Q: What does r2SCAN+rVV10 give for BaAgTeCl (P4/nmm, No. 129)?
A: The V/N is 28.6 Å^3/atom.

Task: estimate the r2SCAN+rVV10 result for Tb$_{5}$O$_{4}$I$_{3}$Cl$_{4}$ (P3, No. 143) (remark: 4f moments left out).
Answer: net magnetization 0.00 μB per atom

Q: What does r2SCAN+D4 with independent particles and r2SCAN+D4's gap give for ZnCl$_{2}$ (zinc(II) chloride) (Pna2$_{1}$, No. 33)?
A: The ion-clamped dielectric constant within the independent-particle approximation (IPA) is 3.19, the reciprocal dispersive power is 33.1 and the polarization-dependent absorption edge shift is 0.06 eV.

Task: estimate the time-dependent LDA result for Eu2OsRh4B4 (Fmmm).
Answer: main peak position of the TDDFT energy-loss function 31.1 eV

Q: What does r2SCAN give for TiNbPS (P3m1, No. 156)?
A: The net magnetization is 0.00 μB per atom.

Task: estimate the r2SCAN result for HgSiSe$_{3}$ (C222$_{1}$, No. 20).
Answer: theoretical minimum direct energy gap 1.54 eV

As measured, NiO (Fm-3m) has a band gap of 4.0 eV (rocksalt (cubic)).
Q: What does r2SCAN give for NiO (Fm-3m)?
A: The theoretical bandgap is 2.37 eV.

Q: What does PBE, for the best-conducting or the mean polarisation give for Hg3Ge (R-3m) (wavelength: 633, thickness: 10)?
A: The lowest plasmon energy (best-conducting or mean polarization) is 9.05 eV.

Q: What does r2SCAN give for Li$_{2}$MgGeO$_{4}$ (lithium magnesium germanate) (C2/m, No. 12)?
A: The net magnetization is 0.00 μB per atom.

Q: What does r2SCAN give for HgZn3 (Cmcm)?
A: The enthalpy of formation is 0.09 eV per atom.

Q: What does r2SCAN, from the optical spectrum give for CaPdSn (Pnma)?
A: The Drude plasma frequency is 3.89 eV.

Task: estimate the r2SCAN+rVV10 result for Sn3P4O12F6 (P-1).
Answer: net magnetization 0.00 μB per atom

Task: estimate the HSE06 result for Na3Sm2(BO3)3 (Amm2) (remark: 4f levels left out).
Answer: theoretical bandgap 5.55 eV

Q: What does r2SCAN+rVV10 with independent particles and HSE06's gap, at 589 nm give for Ca$_{2}$HfTiN$_{4}$ (Pmm2, No. 25)?
A: The birefringence at 589 nm (if below the direct band gap) is 0.131 and the refractive index n at 589 nm (below the direct band gap) is 2.78.

Q: What does HSE06 give for K$_{2}$Al$_{2}$As$_{2}$O$_{7}$ (P3, No. 143)?
A: The theoretical bandgap is 5.42 eV.

Q: What does r2SCAN give for LaAcO$_{2}$Te (P4/mmm, No. 123)?
A: The V/N is 23.6 Å^3/atom.